Calculated properties

Task: estimate the r2SCAN+D3(BJ) result for TaBSe [R$\bar{3}$m].
Answer: lattice constant a 3.241 Å, lattice constant c 29.50 Å, density 10.05 g/cm³, mean distance to the nearest neighbour 2.288 Å and mean spacing of the layers 9.833 Å

Q: What does r2SCAN meta-GGA give for Ta$_{3}$W$_{3}$C$_{2}$N$_{4}$ [P3m1]?
A: The lattice constant a is 2.922 Å and the lattice constant c is 17.14 Å.

Task: estimate the r2SCAN meta-GGA result for La$_{2}$SnO$_{5}$ [Pbam].
Answer: lattice constant a 6.606 Å, lattice constant b 9.719 Å and lattice constant c 3.394 Å

Task: estimate the r2SCAN meta-GGA result for the Ti$_{Ta}$ defect in TaMn$_{2}$Ga [P4/mmm] (1 out of 8) (remark: doubtful).
Answer: lattice constant a 4.054 Å, lattice constant c 3.343 Å, mean distance from the doped site to its 14 nearest neighbours 2.793 Å and change in volume per atom 0.106 %

Task: estimate the r2SCAN meta-GGA result for S substituting for Te (site 5 of 7) in MgCd5ZnTe7 [R3m] (1 in 21).
Answer: lattice constant a 4.557 Å, lattice constant c 78.26 Å, mean distance from the doped site to its 4 nearest neighbours 2.568 Å and change in volume per atom -1.622 %

Q: What does r2SCAN meta-GGA give for the Hg$_{Cd}$ defect in Cu$_{2}$CdSiS$_{4}$ [Pmn2$_{1}$] (1 out of 4)?
A: The lattice constant a is 7.609 Å, the lattice constant b is 6.443 Å, the lattice constant c is 6.247 Å, the mean distance from the doped site to its 4 nearest neighbours is 2.572 Å and the change in volume per atom is 0.156 %.

Q: What does r2SCAN meta-GGA give for the Cd$_{In}$ defect in BaAuZnIn [R3m] (1 out of 8)?
A: The lattice constant a is 4.591 Å, the lattice constant c is 18.26 Å, the mean distance from the doped site to its 6 nearest neighbours is 2.859 Å and the change in volume per atom is -0.201 %.

Q: What does r2SCAN meta-GGA give for As substituting for Si in Ca2Pt6Si3 [P31m] (1 in 9)?
A: The lattice constant a is 7.316 Å, the lattice constant c is 4.191 Å, the mean distance from the doped site to its 5 nearest neighbours is 2.507 Å and the change in volume per atom is 0.676 %.

Q: What does HSE06 hybrid DFT give for the S$_{O}$ defect (site 3 of 3) in La$_{3}$BiO$_{3}$ [C2/m] (16.7% S substitution)?
A: The lattice constant a is 14.09 Å, the lattice constant b is 4.186 Å, the lattice constant c is 13.57 Å, the mean distance from the doped site to its 4 nearest neighbours is 2.945 Å and the change in volume per atom is 8.639 %.

Task: estimate the r2SCAN meta-GGA result for the Ti$_{Lu}$ defect in scheelite-type lutetium vanadate (1 out of 4).
Answer: lattice constant a 4.894 Å, lattice constant c 10.88 Å, mean distance from the doped site to its 8 nearest neighbours 2.155 Å and change in volume per atom -3.995 %

Q: What does HSE06 hybrid DFT give for NbCoSi [F-43m]?
A: The lattice constant a is 5.561 Å, the density is 6.951 g/cm³, the mean distance to the nearest neighbour is 2.408 Å and the mean distance from Si to its 4 nearest neighbours is 2.408 Å.

Q: What does r2SCAN meta-GGA give for Y$_{2}$Hf$_{2}$N$_{3}$ [C2/m]?
A: The lattice constant a is 11.47 Å, the lattice constant b is 3.369 Å and the lattice constant c is 5.708 Å.

Task: estimate the r2SCAN meta-GGA result for the Si$_{C}$ defect (next to 4 Nb and 2 V) in Nb$_{4}$VC$_{5}$ [C2/m] (1 out of 15).
Answer: lattice constant a 10.40 Å, lattice constant b 3.180 Å, lattice constant c 7.725 Å and change in volume per atom 3.042 %

Q: What does r2SCAN meta-GGA give for the Ag$_{Au}$ defect in Zr$_{2}$AuAl$_{2}$ [C2/m] (1 out of 6)?
A: The lattice constant a is 10.32 Å, the lattice constant b is 4.204 Å, the lattice constant c is 9.898 Å, the mean distance from the doped site to its 4 nearest neighbours is 2.553 Å and the change in volume per atom is 0.044 %.

Q: What does r2SCAN meta-GGA give for HfZr$_{2}$SiC$_{4}$ [P3m1]?
A: The lattice constant a is 3.461 Å and the lattice constant c is 11.44 Å.

When PdBiSe (P213) is measured, a = 6.432 Å.
Q: What does r2SCAN meta-GGA give for PdBiSe [P2$_{1}$3]?
A: The lattice constant a is 6.498 Å.

Task: estimate the r2SCAN meta-GGA result for Co$_{2}$VSi$_{2}$ [I4/mmm].
Answer: lattice constant a 3.541 Å, lattice constant c 9.661 Å, density 6.167 g/cm³, mean distance to the nearest neighbour 2.299 Å and mean distance from Si to its 5 nearest neighbours 2.202 Å

Q: What does r2SCAN+D3(BJ) give for Mo$_{5}$S$_{3}$Se$_{7}$ [Cm]?
A: The lattice constant a is 15.97 Å, the lattice constant b is 3.264 Å and the lattice constant c is 11.35 Å.

Q: What does r2SCAN+D3(BJ) give for Lu substituting for Te in hexagonal GaTe [P63/mmc] (25% Lu)?
A: The lattice constant a is 3.972 Å, the lattice constant c is 16.55 Å, the mean distance from the doped site to its 3 nearest neighbours is 2.952 Å and the change in volume per atom is -7.295 %.

Task: estimate the r2SCAN meta-GGA result for HgZn2S2Te [Imm2].
Answer: lattice constant a 4.051 Å, lattice constant b 12.44 Å and lattice constant c 5.755 Å

Task: estimate the r2SCAN meta-GGA result for the Cu$_{Ni}$ defect in calcium nickel nitride (CaNiN) [P4$_{2}$/mmc] (1 out of 8).
Answer: lattice constant a 3.557 Å, lattice constant c 6.971 Å, mean distance from the doped site to its 2 nearest neighbours 1.818 Å and change in volume per atom 0.890 %

Measurements on TaSe2 (P-6m2) find a = 3.436 Å (4Ha).
Task: estimate the r2SCAN+D3(BJ) result for tantalum(IV) selenide (TaSe$_{2}$) [P$\bar{6}$m2].
Answer: lattice constant a 3.449 Å and lattice constant c 25.70 Å

Task: estimate the DFT (PBEsol) result for Rb$_{3}$LaCl$_{6}$ [R$\bar{3}$].
Answer: lattice constant a 8.130 Å and lattice constant c 19.50 Å

Task: estimate the r2SCAN meta-GGA result for the Pd$_{Ru}$ defect in RuIr$_{3}$ [I4/mmm] (1 out of 8).
Answer: lattice constant a 3.831 Å, lattice constant c 7.661 Å, mean distance from the doped site to its 12 nearest neighbours 2.738 Å and change in volume per atom 0.278 %